Within optB86b-vdW, Ba2Bi2O2Te3 (space group C2/m) is found to have a calculated direct gap Eg,dir of 1.302 eV.
Experimentally, unstrained GeTe (Fm-3m) has a volume of 26.81 Å³/atom (diffraction). Within PET-OMAD-S (machine-learned potential), α-germanium monotelluride (space group R3m) (ε_[112̄0] = +1%, uniaxial) is found to have an average volume per atom of 26.2 Å^3/atom.